GGA-PBEsol run on Ba₂ZnWO₆ [Fm3̄m] finished: theoretical smallest direct gap = 3.132 eV
GGA-PBE run on GaAlN₂ [R3m], at p = 1.5 GPa finished: theoretical smallest direct gap = 2.885 eV
HSE06@PBE run on ZrSi5N8 [Pm], -1.5% biaxial strain in the (010) plane finished: theoretical smallest direct gap = 4.348 eV
HSE06@PBE run on InAlO₃ [P6₃/mmc], -0.5% (0001) biaxial strain finished: theoretical smallest direct gap = 4.381 eV
GGA-PBE run on KBSi2O6 [P212121], at 3 GPa finished: theoretical smallest direct gap = 5.847 eV
HSE run on Na₂AgBi₃S₆ [C2/m], +1% (001) biaxial strain (remark: doubtful: the step to a band edge, which was taken from another method's bands, may not hold here) finished: theoretical smallest direct gap = 2.086 eV
PBE0@PBE run on SnSi5 [Imm2] finished: theoretical smallest direct gap = 1.714 eV
HSE run on ZrSe₂ [P4₂/nmc] finished: theoretical smallest direct gap = 1.218 eV; vs experimental value: ZrSe2 (P-3m1): smallest direct gap = 1.61 eV
HSE06@PBE run on baddeleyite-type TaNO, -3.6% [001] uniaxial strain, lateral dimensions fixed finished: theoretical smallest direct gap = 3.293 eV; vs experimental value: unstrained TaNO (P21/c): smallest direct gap = 2.67 eV (powder, optical)
GGA-PBEsol run on Hf₃ZrO₈ [Amm2], +1.6% (001) biaxial strain finished: theoretical smallest direct gap = 4.185 eV
GW (G₀W₀@PBE) run on Cd₂Zn₂S₃Se [P3m1], ε_[11̄00] = +3.6%, uniaxial finished: theoretical smallest direct gap = 1.501 eV
HSEsol run on SnGeS4 [P-3m1], on the lattice of SnGeSe4 finished: theoretical smallest direct gap = 1.125 eV